Computed values

We ran r2SCAN meta-GGA on a rhenium-for-lutetium substitution (ReLu) in fergusonite LuNbO₄ (space group C2/c) (1 in every 4 substituted) and found that its computed widest band gap in the vicinity of the Fermi level is 2.119 eV and its computed energy gap between occupied and unoccupied states is 0.256 eV.
When a calcium-for-zinc substitution (CaZn) in hexagonal ZnTe (space group P6₃mc) (1 in every 18 substituted) is calculated with r2SCAN+D3(BJ), the computed widest band gap in the vicinity of the Fermi level is 1.859 eV and the computed energy gap between occupied and unoccupied states is 1.859 eV. Experiment gives ZnTe (P63mc) a band gap of 2.3 eV (nanostructure, micro-photoluminescence of single nanowires at room temperature).
When an oxygen-for-fluorine substitution (OF) in trigonal NaSrGaF₆ (space group P312) (16.7% O doping) is calculated with DD-RSH-CAM, the computed widest band gap in the vicinity of the Fermi level is 9.649 eV, the computed energy gap between occupied and unoccupied states is 9.649 eV, the cell spin magnetic moment is 1 μB and the largest local spin magnetic moment μ_spin is 0.788 μB.
When a nitrogen-for-oxygen substitution (NO) (site 1 of 4) in monoclinic Na₂ZnGeO₄ (space group Pc) (1 in every 16 substituted) is calculated with DD-r2SCANH, the computed widest band gap in the vicinity of the Fermi level is 5.065 eV, the computed energy gap between occupied and unoccupied states is 5.065 eV, the cell spin magnetic moment is 1 μB and the largest local spin magnetic moment μ_spin is 0.608 μB.
When Ge substituting for O in Bi2O2Se (space group I4/mmm) (1 in 10) is calculated with PBEsol+D3, the computed widest band gap in the vicinity of the Fermi level is 0.202 eV and the computed energy gap between occupied and unoccupied states is 0.000 eV.
When cubic AlN (space group F4̄3m) is calculated with DD-r2SCANH, the computed widest band gap in the vicinity of the Fermi level is 5.592 eV and the computed energy gap between occupied and unoccupied states is 5.592 eV. In the lab, AlN (F-43m) shows a band gap of 5.34 eV (zinc blende, indirect).
When monoclinic SnSi₃C₂Ge₂ (space group C2) is calculated with HSE06 hybrid DFT, the computed widest band gap in the vicinity of the Fermi level is 0.882 eV and the computed energy gap between occupied and unoccupied states is 0.882 eV.
When orthorhombic Al₅P₂Sb₃ (space group Imm2) is calculated with B3LYP, the computed widest band gap in the vicinity of the Fermi level is 1.665 eV and the computed energy gap between occupied and unoccupied states is 1.665 eV.
When cubic Ba₂TiSnO₆ (space group Fm3̄m) is calculated with HISS, the computed widest band gap in the vicinity of the Fermi level is 5.586 eV and the computed energy gap between occupied and unoccupied states is 5.586 eV.
We ran r2SCAN meta-GGA on N substituting for O (next to 3 Mg and 3 Zn) in MgZn3O4 (space group P21/m) (1 in 16) and found that its computed widest band gap in the vicinity of the Fermi level is 1.641 eV and its computed energy gap between occupied and unoccupied states is 0.000 eV. In experiments on Mg0.25Zn0.75O (alloy, wurtzite, P63mc), the band gap is 3.8 eV (film, 300 K, optical absorption).
When monoclinic MgGaSnN₃ (space group Cc) is calculated with HSE06 hybrid DFT, the computed widest band gap in the vicinity of the Fermi level is 2.430 eV and the computed energy gap between occupied and unoccupied states is 2.430 eV.
We ran HSE06 hybrid DFT on a neutral lead-on-bismuth antisite (PbBi) in rhombohedral PbBi₂S₄ (space group R3̄m) (28 atoms per supercell) and found that its computed widest band gap in the vicinity of the Fermi level is 1.202 eV.
When orthorhombic Ca₂AsH (space group Cmcm) is calculated with DFT (PBEsol), the computed widest band gap in the vicinity of the Fermi level is 0.948 eV and the computed energy gap between occupied and unoccupied states is 0.948 eV.
When a phosphorus-for-silicon substitution (PSi) (site 1 of 3) in monoclinic Ge₇Si₃ (space group Cm) (1 in every 9 substituted) is calculated with DFT-LDA, the computed widest band gap in the vicinity of the Fermi level is 0.271 eV and the computed energy gap between occupied and unoccupied states is 0.000 eV.
We ran HSE06 hybrid DFT on neutral fluorine in an interstitial position (Fᵢ) in monoclinic LaSe₂ (space group C2/m) (24 atoms per supercell) and found that its computed widest band gap in the vicinity of the Fermi level is 2.046 eV and its computed energy gap between occupied and unoccupied states is 0.000 eV. In the lab, LaSe2 (P21/c) shows a band gap of 1.06 eV (film, optical transmission).
We ran HISS on Sn substituting for Si in ZnSiO3 (space group Ibam) (1 in 12) and found that its computed widest band gap in the vicinity of the Fermi level is 5.883 eV and its computed energy gap between occupied and unoccupied states is 5.883 eV.